Simulation summary

## MoI3 (space group Pmmn)
rVV10 results
highest spin magnetic moment among all atomic sites: 1.829 μB

## In2MnHfTiS6 (space group C2)
LAK results
highest spin magnetic moment among all atomic sites: 4.356 μB

## Mg2TiO4 (space group Pbam), Nb substituting for Ti, 1 in 4
r2SCAN+D3(BJ) results
highest spin magnetic moment among all atomic sites: 0.336 μB

## Sr₂FeAuO₆(112̄0) (space group R3̄), 5.6 Å film
DFT-HSE06 results
remark: not the ground state
highest spin magnetic moment among all atomic sites: 2.712 μB

## Cd2CoAs2O8 (space group P-1)
DFT-PBEsol results
highest spin magnetic moment among all atomic sites: 2.550 μB

## La2ZnIrO6 (space group P21/c)
DFT-r2SCAN results
highest spin magnetic moment among all atomic sites: 0.533 μB
lab value: ordered moment 0.87 μB (monoclinic double perovskite, for Ir, 1.8 K, neutron powder diffraction)

## copper metasilicate (space group Pmma)
DFT (LDA) results
remark: not the ground state
highest spin magnetic moment among all atomic sites: 0.616 μB

## Rb₂K₂BeAs₂, thin film exposing the (112̄0) face, about 8 Å thick (on the ordered crystal's own axes), with Fe for the outermost Be
DFT-r2SCAN results
highest spin magnetic moment among all atomic sites: 3.291 μB

## V₄AlSe₈ (space group F4̄3m)
HSE12s results
highest spin magnetic moment among all atomic sites: 1.963 μB

## CoC₄N₂H₄Cl₂ (space group Cmmm), two-dimensional crystal, 2 layers
HISS results
highest spin magnetic moment among all atomic sites: 2.690 μB

## bismuth tantalate (space group P1̄), Bi-site Nb (NbBi) (site 1 of 2), 1 in 4
r2SCAN+rVV10 results
remark: doubtful: differences from other cells or methods may come from unequal k-meshes, smearings or other settings
highest spin magnetic moment among all atomic sites: 1.112 μB

## chromium diarsenide(010) (space group Cmc2₁), 5.7 Å film
DFT (LDA) results
highest spin magnetic moment among all atomic sites: 2.334 μB

## Tl₂MnSiSe₄(100) (space group I4̄2m), 4.0 Å film
r2SCAN+rVV10 results
remark: not the ground state
highest spin magnetic moment among all atomic sites: 4.475 μB

## monoclinic manganese metagermanate(001), 5.2 Å film
DFT-r2SCAN results
remark: not the ground state; doubtful: two programs disagree under PBEsol
highest spin magnetic moment among all atomic sites: 4.129 μB

## ScCr₂AlO₆ (space group R3)
DFT-PBEsol results
highest spin magnetic moment among all atomic sites: 2.521 μB

## Ta₂MoCrN₄(112̄0) (space group P6̄m2), 5.7 Å film
r2SCAN+rVV10 results
remark: doubtful: the result may have an error that comes from the set-up or the analysis
highest spin magnetic moment among all atomic sites: 2.451 μB